Simulation summary

Crystal, Space group, Case, Theory, Remark, Result, expt.
CGe3Si2, #119, biaxially strained by -0.5% in the (001) plane, PBEsol+D3(BJ), -, calculated bandgap energy 0.00 eV, -
scheelite-type yttrium vanadate, #88, -, SOGGA, -, E_form -3.03 eV per atom, -
ordered Ta2Ge0.5Si0.5N, #187, -, DFT-PBEsol, -, density of states within about 0.2 eV of the Fermi energy 0.421 states/eV per atom; isotropic shear modulus μ (Hill approximation) 82.86 GPa; modulus of elasticity (Hill average) 222.7 GPa; C11 288.5 GPa; C12 203.3 GPa; C13 204.5 GPa, -
B3CW6, #38, -, DFT-PBEsol, -, mean atomic volume 11.3 Å³/atom, -
AuCl2CuS4, #5, -, SevenNet-0+D3(BJ) (machine-learned potential), -, E_form -0.25 eV per atom, -
AgCl4Cs5, #139, with the lattice vectors of Cs5AgBr4, DSH, -, calculated minimum direct energy gap 2.872 eV, -
ordered ZrS1.5Se0.5, #12, -, PET-MAD-S 1.6+D3(BJ) (machine-learned potential), -, E_form -1.81 eV per atom, -
ordered In0.4Ga0.6P0.8Sb0.2, #8, -, hybrid DFT (HSE06), -, D_calc 4.729 g/cm³; mean nearest-neighbor separation 2.429 Å; unit-cell edge length a 13.55 Å; cell length b 4.074 Å; cell length c 9.997 Å; β (conventional cell) 119.4 °, -
As5BGa4, #119, -, AM05, -, conduction-band effective mass 0.07 m0, -
AuNi4Zr, #216, -, DFT (LDA), -, mean atomic volume 12.4 Å³/atom, -
ordered Mg0.25Cd0.75Te, #156, -, DFT (r2SCAN), -, calculated minimum direct energy gap 1.503 eV, -
Cd3Zn4S7, R3m, -, DFT-PBEsol, -, hole effective mass (harmonic mean over directions) 0.450 m0; isotropic shear modulus μ (Hill approximation) 24.66 GPa; modulus of elasticity (Hill average) 66.11 GPa; C11 105.1 GPa; C12 49.07 GPa, -
Ca2SiTe4, #121, -, hybrid DFT (HSE06), -, calculated minimum direct energy gap 2.284 eV, -
L12 GeNi3, #221, uniaxial [111] strain of +1.6%, r2SCAN+rVV10, -, calculated bandgap energy 0.00 eV, -
beta-Cu3Ti, -, "-3% strain along [010], no Poisson relaxation", DFT-PBEsol, -, "density of states within about 0.2 eV of the Fermi energy 0.649 states/eV per atom; strain energy per atom 8.720 meV/atom; σ (uniaxial, tension positive) -7.881 GPa", -
CGe2PbSi2, #44, -, BEEF-vdW, -, calculated bandgap energy 0.00 eV, -
carbon oxysulfide, #160, -, rev-vdW-DF2, without LO-TO splitting, ω_max(Γ) 2000 cm⁻¹, "COS (R3m): highest zone-centre phonon = 2004 cm⁻¹ (film, 65 K, infrared transmission at normal incidence)"
ZrPt3Si2, P6/mmm, -, DFT (r2SCAN), -, C33 385.8 GPa; C44 41.78 GPa; Poisson's ratio (Voigt–Reuss–Hill average) 0.389; isotropic aggregate VP 4.667 km/s; polycrystalline transverse sound velocity 1.986 km/s; Debye temperature from elastic wave velocities 264.4 K, -
diamond (carbon), -, biaxially strained by +1.5% in the (110) plane, DFT (LDA), -, strain energy per atom 9.734 meV/atom; average in-plane stress (tensile positive) 18.31 GPa, -
Co8N, #225, -, DFT-PBEsol, -, mean atomic volume 9.9 Å³/atom, -
Sb4Se3, R-3m, at 2 GPa, PET-OMat-S+D3(BJ) (machine-learned potential), without LO-TO splitting, ω_max(Γ) 193 cm⁻¹, -
HfS5SeSn2, #156, -, BEEF-vdW, doubtful: it relaxed to a cell whose proportions differ from the given one's by over 8%, E_form -0.79 eV per atom, -
LiPbRhTi, #216, with the lattice vectors of LiZrRhPb, BLYP, doubtful, average high-frequency dielectric constant 28.78; long-wavelength refractive index n∞ averaged over polarisation directions 5.365, -
CdCu2SSe3Si, #8, uniaxial [100] strain of +0.8%, DFT-PBEsol, -, wavenumber of the lowest-lying optical phonon at the Brillouin zone centre (negative if imaginary) 46.31 cm⁻¹, -